Computed values

crystal & symmetry & system & functional & result & observed \\
\hline
chalcopyrite beryllium silicon nitride & - & - & HSE06 & formation energy from the elements -1.3 eV per atom & - \\
Ba2CuO3 & Immm & - & r2SCAN & formation energy from the elements -2.2 eV per atom & - \\
AlHg3I4 & #2 & - & r²SCAN+D4 & cell volume per atom 38 Å3/atom & - \\
Cs3NaO16Pb7 & #63 & - & r²SCAN+rVV10 & cell volume per atom 20 Å3/atom & - \\
copper(I) perrhenate & #9 & - & r2SCAN & density ρ 5.13 g cm⁻³; energy above the convex hull of competing phases 26 meV/atom; E_coh 5.21 eV per atom & CuReO4 (phase not stated): density = 5.7 g/cm³ \\
I6LiMnTi & #149 & - & r²SCAN+U+rVV10 & formation energy from the elements -1.0 eV per atom & - \\
Ag5InTm2 & #141 & spin-restricted & PBE & formation energy from the elements -0.3 eV per atom & - \\
Br2CNP & #4 & - & r²SCAN+D4 & computed energy gap 2.7 eV & - \\
ordered Zr0.5Ti0.5Co2 & #166 & - & r2SCAN & formation energy from the elements -0.2 eV per atom & - \\
Hf3La2N6 & #139 & - & r2SCAN & density ρ 9.31 g cm⁻³; E_coh 6.69 eV per atom; DOS at EF 0.01 per eV per atom & - \\
perovskite strontium hafnium sulfide & - & - & HSE06 & computed smallest direct band-gap energy Eg,dir 2.31 eV & - \\
As3Mn4Rb & #123 & - & PBE & formation energy from the elements -0.2 eV per atom & - \\
Al2(CN2)3 & C2/m & - & r²SCAN+D4 & density ρ 2.51 g cm⁻³; energy above the convex hull of competing phases 90 meV/atom & - \\
magnesium carbonate & #155 & - & HSE06 & formation energy from the elements -2.0 eV per atom & MgCO3 (magnesite, R-3c): formation enthalpy = -1095.8 kJ/mol (298.15 K) \\
FeS6Ta3 & #182 & - & r2SCAN & density ρ 7.39 g cm⁻³; energy above the convex hull of competing phases -12 meV/atom; E_coh 5.79 eV per atom; DOS at EF 0.32 per eV per atom & - \\
CsCuO2 & Cmcm & - & r2SCAN & formation energy from the elements -1.1 eV per atom & - \\
Ar2F3K3 & #139 & - & r²SCAN+rVV10 & formation energy from the elements -2.2 eV per atom & - \\
F5Lu3SSe & #186 & - & HSE06 & computed energy gap 3.6 eV & - \\
UTiO5 & P21 & - & r²SCAN+rVV10 & cell volume per atom 13 Å3/atom & - \\
Cl6LiRb2V & #164 & - & r²SCAN+rVV10 & computed smallest direct band-gap energy Eg,dir 0.96 eV & - \\
AsBe2O2 & #143 & - & HSE06 & computed energy gap 1.7 eV & - \\
As2GaLiSr & #119 & - & r2SCAN & computed energy gap 0.8 eV & - \\
B2CeIr2 & #139 & - & r2SCAN & cell volume per atom 15 Å3/atom & B2CeIr2 (Fddd): volume = 15.02 Å³/atom (diffraction) \\
AcAlAu & #44 & - & r2SCAN & density ρ 9.76 g cm⁻³; energy above the convex hull of competing phases 22 meV/atom; E_coh 4.27 eV per atom; DOS at EF 0.49 per eV per atom & - \\